{"formula": "GaAl2As3", "sg": "P3m1", "xc": "DFT-r2SCAN", "compression modulus [GPa]": 75}
{"formula": "IrOsW₂", "sg": "Pmm2", "xc": "time-dependent r²SCAN", "energy of the dominant peak in the electron energy-loss spectrum from time-dependent DFT [eV]": 28.1}
{"formula": "BeGa₂O₄ (201) surface", "sg": "Pnma", "xc": "DFT-r2SCAN", "surface energy σ [J/m²]": 1.6}
{"formula": "CdSe₄SiZn", "sg": "I4̄", "xc": "DFT-r2SCAN", "average volume per atom [Å³/atom]": 25}
{"formula": "NaMgAlAs2", "sg": "P2/m", "xc": "DFT-r2SCAN", "average volume per atom [Å³/atom]": 23}
{"formula": "Pr₄Si₅Zn₃", "sg": "P6̄m2", "xc": "DFT-r2SCAN", "ΔEf [eV atom⁻¹]": -0.7}
{"formula": "BaO₆ThV₂", "sg": "P2₁/m", "case": "temperature: 300", "xc": "Boltzmann equation in PET-OMat, on a structure that the potential relaxed and DFT didn't", "ratio of coherences' conductivity κC to total lattice thermal conductivity at room temperature (Boltzmann equation, machine-learned force field) [%]": 13.71, "4ph share of the total scattering rate of heat-carrying phonons at room temperature (phonon BTE with an ML potential) [%]": 6.3, "Λ at κ_cum/κL = 0.5 (MLP-based phonon BTE, 300 K) [nm]": 24.8, "κL along a at room temperature (MLIP, BTE) [W/m·K]": 2.87, "bb component of the lattice thermal conductivity tensor at room temperature (BTE with MLIP force constants) [W/m·K]": 4.10, "lattice thermal conductivity along the c axis at room temperature (BTE, MLIP) [W/m·K]": 2.86}
{"formula": "SrSnSe2", "sg": "R-3m", "xc": "r²SCAN+rVV10", "ΔEf [eV atom⁻¹]": -1.4}
{"formula": "AlAu₂O₄Rh", "sg": "P3̄m1", "xc": "DFT-r2SCAN", "crystal density [g/cc]": 10.24, "energy above the convex hull of competing phases [meV atom⁻¹]": 61, "atomisation energy per atom [eV atom⁻¹]": 4.73}
{"formula": "chalcopyrite AlAs₂Ga (211) surface", "xc": "r²SCAN+rVV10", "surface energy σ [J/m²]": 1.1}
{"formula": "MnO₂Zn", "sg": "I4̄2d", "xc": "r²SCAN+U", "net spin moment [μB/atom]": 0.0}
{"formula": "CaHgO₆Ti₂", "sg": "Ama2", "xc": "r²SCANh", "computed direct band gap [eV]": 3.36, "crystal density [g/cc]": 6.41}
{"formula": "B₂Be₂O₅", "sg": "Imm2", "xc": "DFT-r2SCAN", "shear modulus [GPa]": 152, "Young's modulus [GPa]": 361}
{"formula": "Ru₄ScZr₃", "sg": "Pmm2", "xc": "DFT-r2SCAN", "net spin moment [μB/atom]": 0.0}
{"formula": "GaLiO₂", "sg": "I4̄2d", "case": "temperature: 300", "xc": "Boltzmann equation in PET-MAD, on a structure that the potential relaxed and DFT didn't", "ratio of coherences' conductivity κC to total lattice thermal conductivity at room temperature (Boltzmann equation, machine-learned force field) [%]": 1.06, "4ph share of the total scattering rate of heat-carrying phonons at room temperature (phonon BTE with an ML potential) [%]": 4.6, "Λ at κ_cum/κL = 0.5 (MLP-based phonon BTE, 300 K) [nm]": 68.6, "κL along a at room temperature (MLIP, BTE) [W/m·K]": 18.66, "bb component of the lattice thermal conductivity tensor at room temperature (BTE with MLIP force constants) [W/m·K]": 18.66, "lattice thermal conductivity along the c axis at room temperature (BTE, MLIP) [W/m·K]": 26.56, "expt.": "GaLiO2 (Pna21): thermal conductivity 17 W/(m K) (single crystal, 295 K, 3-omega)"}
{"formula": "AcBiO₄", "sg": "Cmc2₁", "xc": "G0W0 with spin-orbit coupling", "computed E_gap [eV]": 2.4}
{"formula": "Al₃LiSb₂Sn", "sg": "Imm2", "case": "carriers: holes", "xc": "full matrix elements in PBEsol, on HSE06's bands", "hole mobility calculated with full matrix elements [cm²/(V s)]": 680}
{"formula": "Ca2SnGeTe4", "sg": "Cmmm", "xc": "DFT-HSE06", "computed E_gap [eV]": 0.8}
{"formula": "Mg₄O₅Ti", "sg": "P2/c", "xc": "r²SCAN+U", "shear modulus [GPa]": 132, "Young's modulus [GPa]": 314}
{"formula": "RhTe2", "sg": "Pnma", "xc": "DFT-r2SCAN", "degree of current spin polarization (negative when minority-spin dominated) [%]": 0.00, "minimum plasma frequency over all directions [eV]": 1.29, "ħω_p (largest principal component) [eV]": 2.92, "product of bulk resistivity and electron mean free path [10⁻¹⁶ Ω m²]": 39.2, "ρ × λ (best axis) [10⁻¹⁶ Ω m²]": 22.8, "ρλ along the worst axis [10⁻¹⁶ Ω m²]": 83.2}
{"formula": "OsSn₂", "sg": "Cmce", "xc": "DFT-r2SCAN", "compression modulus [GPa]": 122}
{"formula": "Ga₂N₄SnZn", "sg": "Pc", "xc": "r²SCANh", "computed direct band gap [eV]": 2.04, "computed band gap in the presence of spin-orbit coupling [eV]": 2.04, "crystal density [g/cc]": 6.42, "energy above the convex hull of competing phases [meV atom⁻¹]": 4}
{"formula": "MoN₄Si₂", "sg": "P6₃/mmc", "xc": "r²SCAN with the gap of HSE06, with independent particles", "thin-film extinction coefficient (k) at λ = 193 nm": 1.30, "193 nm refractive index (RI) of the film": 2.94}
{"formula": "NdAc3Be4O10", "sg": "P1", "xc": "DFT-r2SCAN", "clamped-ion dielectric permittivity ε(∞)": 4.05, "minimum optical phonon frequency at q = 0 [cm⁻¹]": 51, "highest Γ-point phonon frequency including LO–TO splitting [cm⁻¹]": 907, "mean wavenumber of the polar vibrational modes [cm⁻¹]": 81}
{"formula": "BaN₄", "sg": "I4/mmm", "case": "wavelength: 532, thickness: 10", "xc": "DFT-PBEsol", "minimum plasma frequency over polarization directions [eV]": 3.32, "second-largest principal plasma energy ħω_p as a fraction of the largest": 0.95, "transparency bandwidth above the lowest plasmon energy [eV]": 1.10, "reflectivity at 532 nm [%]": 66, "localized surface plasmon resonance quality factor −ε1/ε2 at 532 nm": 2.10, "CIE 1976 lightness (L*)": 85}
{"formula": "LuO₆TaTi", "sg": "P2₁/c", "xc": "DFT-HSE06", "average volume per atom [Å³/atom]": 12}
{"formula": "Au₃In₂Lu", "sg": "P3̄m1", "xc": "r²SCAN, for the best-conducting or the mean polarisation", "energy of the lowest-lying plasmon mode for the most conducting or the mean polarization [eV]": 11.92}
{"formula": "AsP₂Ru₃Ti₃ (101̄1) surface", "sg": "P6̄2m", "xc": "r²SCAN+rVV10", "WF [eV]": 4.0}
{"formula": "BaCaS₄SeSnSr₂", "sg": "P1", "xc": "r²SCAN+rVV10", "net spin moment [μB/atom]": 0.0}
{"formula": "Al₂InSb₃", "sg": "Amm2", "xc": "r²SCAN+rVV10", "net spin moment [μB/atom]": 0.0}
{"formula": "LiCr(TeO3)2", "sg": "I-42d", "xc": "r²SCAN+U", "average volume per atom [Å³/atom]": 15}
{"formula": "Gd₂O₇Si₂", "sg": "Fd3̄m", "xc": "DFT-r2SCAN", "ΔEf [eV atom⁻¹]": -3.2}